DFT results

ClGe2N [Pmn21] by HSE06@PBE -> calculated E_gap 1.27 eV
orthorhombic GeSe, 2D form, 2 layers by HSE06@PBE -> calculated E_gap 1.48 eV; vs measured: GeSe (Pnma): band gap = 1.26 eV (nanostructure, 4 layers, diffuse reflectance)
wurtzite AlN [P63mc], (10-10) surface plane, 16.3 Å film by r²SCAN+D3(BJ) -> calculated E_gap 3.25 eV; vs measured: bulk AlN (wurtzite, P63mc): band gap = 6.28 eV (300 K)
Cd5S3Se2 [R3m] by PBE -> calculated E_gap 0.73 eV
BaO6SrTi2 [R3m] by HSE06 -> calculated E_gap 3.82 eV; vs measured: Ba0.5Sr0.5TiO3 (alloy, Pm-3m): optical gap = 3.05 eV (film, spin-coated at 5500 rpm on Si(100), annealed 850 C, reflectance Tauc plot)
zinc-blende AlP [F-43m] by HSE06 -> calculated E_gap 2.31 eV; vs measured: band gap = 2.45 eV (zincblende, 298 K, indirect)
hexagonal Si2W [P6222], (0001) surface plane, 8.8 Å film by HSE06 -> calculated E_gap 0.00 eV; vs measured: Si2W (hexagonal, P6222): band gap = 0.4 eV (film, from temperature dependence of resistivity, resistivity versus temperature)
Bi2Te3 [R-3m], 2D form, 1 layer by PBE0@PBE -> calculated E_gap 2.09 eV; vs measured: Bi2Te3 (rhombohedral tetradymite, R-3m): band gap = 0.14 eV (film, 10 layers, 300 K, ARPES)
FeMnNi [P3m1], (11-20) surface plane, 3.6 Å film by PBEsol (remark: doubtful) -> calculated E_gap 0.00 eV
FeNiS4 [P2/m], (110) surface plane, 5.4 Å film by optB88-vdW (remark: doubtful) -> calculated E_gap 0.00 eV
GaInSe2 [P-3m1], 2D form, 1 layer by LDA -> calculated E_gap 1.45 eV
GaAl3As3Sb [Cm], (010) surface, 6.1 Å film by PBE0@PBE (remark: doubtful: the step to a band edge, which was taken from another method's bands, may not hold here) -> calculated E_gap 1.33 eV
NbTa [P21/m] by vdW-DF-C09 -> calculated E_gap 0.00 eV
Rh [Fm-3m], (001) surface, 20.9 Å film by PBE -> calculated E_gap 0.00 eV; vs measured: bulk Rh (Fm-3m): band gap = 0 eV (a metal, no gap)
β-GaS [P63/mmc], sheet, 3 layers by HSE06@PBE -> calculated E_gap 2.60 eV; vs measured: GaS (2H hexagonal, P63/mmc): band gap = 2.7 eV (few layers, 5 layers, spectroscopic imaging ellipsometry)
Ge2IrPt [Pmn21] by PBEsol+SOC -> calculated E_gap 0.00 eV
Ge3Si5 [P-43m] by WC -> calculated E_gap 0.44 eV
Ge5Si3 [P-43m] by HSE03 -> calculated E_gap 0.73 eV
SSe2Sn3 [P-3m1] by LAK (remark: doubtful: the k-points may have missed a band edge, or a crossing of bands) -> calculated E_gap 0.40 eV
B4Mo [Immm], (110) surface plane, 10.1 Å film by PBEsol -> calculated E_gap 0.00 eV
Ge2HfN4O2Si [P1] by PBE -> calculated E_gap 2.79 eV
omega-phase Ti, (10-10) surface plane, 9.0 Å film by r2SCAN -> calculated E_gap 0.00 eV; vs measured: bulk Ti (hexagonal): band gap = 0 eV (a metal, no gap)
WMoTe4 [Cm], sheet, 2 layers by PBEsol -> calculated E_gap 0.94 eV
gamma-GaSe [R3m], 2D form, 2 layers by HSE06@PBE -> calculated E_gap 2.20 eV; vs measured: GaSe (R3m): band gap = 3.0 eV (film, doped, 2 layers, 77 K, Scanning tunnelling spectroscopy)
Al2O3, film with its surfaces parallel to the (0001) planes, about 13 Å thick, with Ga for the outermost Al by LDA -> calculated E_gap 4.02 eV
S4SnZr [P2/m], 2D form, 4 layers by HSE06 -> calculated E_gap 0.81 eV
CsO2Rb [Imm2], (100) surface plane, 10.5 Å film by HSE06@PBE -> calculated E_gap 2.40 eV
Al2CoNi [P21], (001) surface plane, 9.1 Å film by PBE -> calculated E_gap 0.00 eV
BaSn3 [P63/mmc] by LDA -> calculated E_gap 0.00 eV; vs measured: band gap = 0 eV (metallic, no gap)
Al2AsP [Cm], (010) surface plane, 6.0 Å film by r2SCAN -> calculated E_gap 0.61 eV
Li2SiGeO5 [Cc] by LDA -> calculated E_gap 4.22 eV
Bi3SSb3Se3Te5, 2D form by PBEsol -> calculated E_gap 0.73 eV